Simulation summary

SiGe (space group R-3m) was studied in GFN1-xTB (tight binding) (remark: doubtful: the gap is so narrow that the bands may be crossed or inverted), where its calculated VBM–CBM gap equals 0.11 eV. Experiment gives Si0.5Ge0.5 (alloy, amorphous) an optical gap of 1.45 eV (film, hydrogenated a-Si,Ge:H, about 50 at.% Ge, glow discharge, Tauc plot).
Within r2SCANh, orthorhombic GeMgSb2 (space group Pna2_1, No. 33) (+1% biaxial strain in the (001) plane, other dimensions held) is found to have a calculated VBM–CBM gap of 1.17 eV.
trigonal AlGaInN3 (space group P3m1, No. 156) was studied in PW91, where its calculated VBM–CBM gap equals 0.88 eV.
Within optB88-vdW, tetragonal O2Zr (space group P4_2/nmc, No. 137) is found to have a calculated VBM–CBM gap of 4.02 eV. In the lab, it shows a band gap of 5.8 eV (tetragonal).
trigonal ordered MgS0.5Se0.5 (space group P3m1, No. 156) was studied in HSE06@PBE, where its calculated VBM–CBM gap equals 3.76 eV.
TlSbO3 (space group R-3) was studied in PBE0@PBE, where its calculated VBM–CBM gap equals 4.12 eV.
Within HSE06@PBE, cubic Ca3H3P (space group Pm-3m, No. 221) is found to have a calculated VBM–CBM gap of 3.42 eV.
4H-SZn was studied in r²SCAN, where its calculated VBM–CBM gap equals 2.60 eV. Experimentally, SZn (P63mc) has a band gap of 3.85 eV (4H).
CuInS2 (space group R3m) was studied in r²SCAN, where its calculated VBM–CBM gap equals 0.46 eV. In experiments on CuInS2 (chalcopyrite, I-42d), the band gap is 1.5 eV (298 K).
Within GGA-PBE, tetragonal ordered Sc0.25Ga0.5Al0.25N (space group P-42m, No. 111) (-1% biaxial strain in the (001) plane) is found to have a calculated VBM–CBM gap of 2.70 eV.
Within MS2, orthorhombic NbSe4V (space group Cmmm, No. 65) (+1% biaxial strain in the (001) plane) is found to have a calculated VBM–CBM gap of 0.00 eV.
Within HSE, monoclinic CdO2Sn (space group Cm, No. 8) (on the lattice of SnGeO2) is found to have a calculated VBM–CBM gap of 1.05 eV.
trigonal ordered Mg0.5Zn0.5O (space group P3m1, No. 156) (-1.5% biaxial strain in the (0001) plane) was studied in GGA-PBE, where its calculated VBM–CBM gap equals 1.84 eV. Experiment gives Mg0.5Zn0.5O (alloy) a band gap of 4.5 eV (film, metastable solid solution).
orthorhombic ordered Mg0.4Zn0.6O (space group Imm2, No. 44) (+0.5% biaxial strain in the (001) plane) was studied in r²SCAN, where its calculated VBM–CBM gap equals 1.94 eV. Experimentally, Mg0.4Zn0.6O (alloy, wurtzite, P63mc) has an optical gap of 4.35 eV (film, 298 K, approximate, excitonic absorption edge, barrier layers, optical transmittance).
tetragonal ordered Ba0.5Sr0.5ZrO3 (space group P4/mmm, No. 123) was studied in GGA-PBE, where its calculated VBM–CBM gap equals 3.21 eV.
Within GGA-PBEsol, monoclinic Ag2CoCu (space group P2/m, No. 10) (-1.6% biaxial strain in the (010) plane) is found to have a calculated VBM–CBM gap of 0.00 eV.
Within DFT-LDA, orthorhombic OSTa (space group Cmmm, No. 65) is found to have a calculated VBM–CBM gap of 0.00 eV.
Within GW (G0W0 from PBEsol), anatase-type O2Sn (space group I4_1/amd, No. 141) is found to have a calculated VBM–CBM gap of 3.18 eV. Measurements on O2Sn (P42/mnm) find a band gap of 3.5 eV (approximate).
orthorhombic ordered In0.5Al0.5As (space group Pmn2_1, No. 31) (on the lattice of GaAlAs2) was studied in GGA-PBEsol, where its calculated VBM–CBM gap equals 0.93 eV.
monoclinic ordered Sn0.75Ge0.25O (space group Cm, No. 8) was studied in B3LYP, where its calculated VBM–CBM gap equals 2.70 eV.
Within r2SCAN+rVV10, trigonal BN2Sb (space group P3m1, No. 156) is found to have a calculated VBM–CBM gap of 0.00 eV.
Within GGA-PBEsol, cubic Ba2CuO6W (space group Fm-3m, No. 225) (+2.4% shear strain between [110] and [001]) is found to have a calculated VBM–CBM gap of 0.00 eV.
Within GGA-PBEsol, tetragonal NaSb (space group P4/mmm, No. 123) (-1% biaxial strain in the (001) plane) is found to have a calculated VBM–CBM gap of 0.00 eV. Experiment gives unstrained NaSb (monoclinic, P21/c) a band gap of 0.8 eV (approximate).
KCoNiIn9 (space group P-6m2) was studied in GGA-PBE, where its calculated VBM–CBM gap equals 0.00 eV.
monoclinic ordered Hf0.5Zr0.25Ti0.25O2 (space group Pm, No. 6) (-1.6% biaxial strain in the (001) plane) was studied in GGA-PBEsol, where its calculated VBM–CBM gap equals 3.01 eV.
Within GGA-PBEsol, AlPO4 (space group I-4) is found to have a calculated VBM–CBM gap of 5.76 eV. In the lab, AlPO4 (phase not stated) shows an optical gap of 8.1 eV.
Within r²SCAN, hexagonal Se4TaV (space group P-6m2, No. 187) (+0.8% biaxial strain in the (0001) plane) is found to have a calculated VBM–CBM gap of 0.00 eV.
CaMgNH (space group I41md) (+0.75% biaxial strain in the (100) plane) was studied in r2SCAN0, where its calculated VBM–CBM gap equals 3.65 eV.
Within r²SCAN, tetragonal AlAsMn2Sc (space group I4mm, No. 107) is found to have a calculated VBM–CBM gap of 0.00 eV.
Within GGA-PBEsol, GaAl2N3 (space group P3m1) (+3% uniaxial strain along [0001]) is found to have a calculated VBM–CBM gap of 2.66 eV. Measurements on GaAl2N3 (alloy, P63mc) find a band gap of 4.87 eV (film, optical transmittance and reflectance).
cubic BaO6SnSrZr (space group F-43m, No. 216) (+1.6% biaxial strain in the (001) plane) was studied in HSE06@PBE, where its calculated VBM–CBM gap equals 5.89 eV.
hexagonal AlCu (space group P-6m2, No. 187) (-2% uniaxial strain along [1-100]) was studied in DFT-LDA, where its calculated VBM–CBM gap equals 0.00 eV. As measured, unstrained AlCu (C2/m) has a band gap of 0 eV (metallic, no gap).